Ti$_{5}$NbRu$_{6}$ (I4/mmm), Hf-on-Ti substitution (Hf$_\text{Ti}$) (site 3 of 3), 20% Hf; DFT (r2SCAN); lattice parameter a 4.401 Å; cell length c 18.67 Å; avg. dopant–NN distance (8 neighbors) 2.734 Å; volume change per atom 2.574 %
skippenite (Bi$_{2}$Se$_{2}$Te), As-on-Se substitution (As$_\text{Se}$), 7.14% As; PBE+D3(BJ) (remark: doubtful: the moment doesn't fit the electron count, so bands are partly filled on this k-mesh); net μ$_{spin}$ per cell 0.514 μB; highest spin moment of any atom 0.072 μB
AgCu$_{2}$Sn (Cmcm), neutral Sn monovacancy (V$_\text{Sn}$), 32-atom cell, from the pure elements; PET-MAD-S 1.6 (machine-learned potential); formation enthalpy 1.22 eV
CoCu (P2/m); DFT (PBEsol); electronic DOS in a window of about ±0.2 eV centered on the Fermi energy 0.927 states/eV per atom; spin polarization ratio near the Fermi energy -64.69 %; highest spin moment of any atom 1.705 μB
(101) LaNi$_{2}$As$_{2}$ surface (I4/mmm), 11.4 Å film; DFT (PBEsol); electronic DOS in a window of about ±0.2 eV centered on the Fermi energy 0.717 states/eV per atom
Rb$_{2}$N$_{2}$O$_{3}$Se$_{3}$ (Pm); SevenNet-l3i5 (machine-learned potential); V/N 28.3 A^3/atom
copper, (001) film, about 11 Å thick, with Co for the outermost Cu; DFT (PBE); magnetic moment per atom 0.61 Bohr magnetons per atom
Sr2ZrTiO6 (I4/m), Cl substituting for O (6-fold site), 1 in 18; DFT (r2SCAN); lattice parameter a 5.658 Å; cell length c 8.416 Å; avg. dopant–NN distance (2 neighbors) 2.447 Å; volume change per atom 4.006 %
calcium disilicide, (11-20) film, about 12 Å thick, with La for the outermost Ca; PBEsol+D3(BJ); electronic DOS in a window of about ±0.2 eV centered on the Fermi energy 0.291 states/eV per atom
LaIrSi$_{3}$ (I4mm); DFT (r2SCAN); lattice parameter a 4.287 Å; cell length c 9.866 Å; vs expt.: a = 4.278, c = 9.831 Å (BaNiSn3-type tetragonal, 300 K, powder neutron diffraction)
4H-tin diselenide (P6$_{3}$mc), sheet, 5 layers; HSE06@PBE; calculated smallest valence-to-conduction band gap at the same k-point 1.227 eV; vs expt.: bulk SnSe2 (CdI2 type (C6), P-3m1): smallest direct gap 1.62 eV (direct transition, optical absorption)
(11$\bar{2}$0) InAlAsBi surface (R3m), 15.6 Å film; DFT (r2SCAN); mean distance to the closest neighbouring atom 2.568 Å; film thickness measured between the outermost atomic centers 14.07 Å; shortest nearest-neighbor distance 2.411 Å
Cd8Se5Te3 (Cm), Br substituting for Se (site 1 of 5), 1 in 10; DFT (PBEsol); calculated occupied-unoccupied gap 0.000 eV
W$_{2}$Se$_{3}$S (Cm); SevenNet-0+D3(BJ) (machine-learned potential); V/N 19.5 A^3/atom
Cd$_{2}$PI (P3m1), neutral P monovacancy (V$_\text{P}$), 36-atom cell, from the pure elements; MACE-MPA-0 (machine-learned potential); formation enthalpy 0.12 eV
HgZn3Te4 (P3m1); DFT (r2SCAN); calculated largest E$_{g}$ near the Fermi energy 0.821 eV; calculated occupied-unoccupied gap 0.821 eV
rock-salt lanthanum monoxide (Fm$\bar{3}$m), F-on-O substitution (F$_\text{O}$), 1 in 16; DFT (PBEsol); substitutional energy 1.01 eV
ilmenite-type LiNbO3 (R-3), (10-11) surface, 17.3 Å film; HSE06@PBE; electron affinity 3.01 eV; vs expt.: LiNbO3 (R3c): electron affinity 1.5 eV
HfTi3Si4 (Pm), Ta substituting for Hf, 1 in 4; DFT (r2SCAN); electronic DOS in a window of about ±0.4 eV centered on the Fermi energy 0.343 states/eV per atom
orthorhombic niobium tungsten telluride NbWTe4 (Pmn21); DFT (PBE); V/N 27.6 A^3/atom
ZrSiC$_{2}$ (P6$_{3}$mc), Ta-on-Zr substitution (Ta$_\text{Zr}$), 1 in 8; DFT (r2SCAN); substitutional energy 0.63 eV
SiGe (Cm), neutral Ge monovacancy (V$_\text{Ge}$) (site 2 of 5), 30-atom cell, Si-rich; DFT (PBE) (remark: doubtful: it includes the strain energy of another functional's geometry); formation enthalpy 1.83 eV
In$_{2}$SeS (P6$_{3}$mc), sheet, 2 layers; PBE+D3(BJ) (remark: doubtful); electron affinity 4.87 eV
(11$\bar{2}$0) NaCaLaI$_{6}$ surface (P312), 7.9 Å film; PET-OMat-S+D3(BJ) (machine-learned potential); surface energy 0.29 J m⁻²